Computed values

Formula & Symmetry & experimental value & Theory & Remark & Result \\
\hline
Ca$_{2}$La$_{2}$N$_{3}$ & R$\bar{3}$m & - & r2SCAN meta-GGA & - & E$_{f}$ -1.24 eV per atom \\
LiMgVO$_{4}$ & Cmcm & static permittivity = 9.1 (microwave dielectric measurement) & r2SCAN meta-GGA & - & total (electronic + ionic) dielectric constant 8.9 \\
LiMnSe$_{2}$ & I4$_{1}$/amd & - & r2SCAN meta-GGA & - & E$_{f}$ -1.02 eV per atom \\
Y$_{7}$Mg$_{3}$Ru$_{4}$Cl$_{2}$ & P4mm & - & r2SCAN+rVV10 & - & calculated VBM–CBM gap 0.00 eV \\
AlSbO$_{4}$ & I$\bar{4}$ & - & HSE06 hybrid DFT & - & calculated minimum vertical gap between the valence and conduction bands 5.23 eV \\
Rb$_{2}$KPtGe$_{4}$ & Pmmn & - & r2SCAN+rVV10 & - & mean atomic volume 30.7 A^3/atom \\
ordered Cs$_{0.5}$Na$_{0.5}$HS & I4/m & - & at 0 K, the Pockels tensor & - & maximum r$_{ij}$^S 0.00 pm/V; clamped (n³r/ε)_max with ε along the field 0.00 pm/V; largest n³r at constant strain 0.00 pm/V \\
KSmO2 & R-3m & - & PBEsol, quasi-harmonic to first order & - & direction-averaged linear CTE at 300 K from PBEsol 14.2 ppm/K; average linear thermal expansion coefficient from 300 to 1000 K calculated with PBEsol 15.2 ppm/K; Grüneisen γ (PBEsol, 300 K) 1.51 \\
Ho$_{3}$BiO$_{3}$ & C2/m & - & r2SCAN meta-GGA & 4f moments left out & net magnetization 0.00 μ_B/atom \\
WAl5 & P6322 & - & r2SCAN meta-GGA & - & intraband plasma energy at the r2SCAN level 4.04 eV; ρ(300 K) for 8 nm × 8 nm wire from r2SCAN 34.9 μΩ·cm; electrical resistivity due to phonon scattering at 77 K, calculated with Ziman's formula and the r2SCAN functional 1.08 μΩ·cm; r2SCAN phonon-limited TCR at 300 K 0.406 % per K; Drude momentum relaxation time at T = 300 K calculated with r²SCAN 27.9 fs; r2SCAN electrical resistivity anisotropy ratio (max/min) 1.43 \\
PrRuC2 & Amm2 & - & r2SCAN meta-GGA & 4f moments left out & net magnetization 0.00 μ_B/atom \\
LaRuGe$_{3}$ & I4mm & - & DFT (PBEsol) & - & electron-phonon resistivity at 300 K 25.1 μΩ·cm \\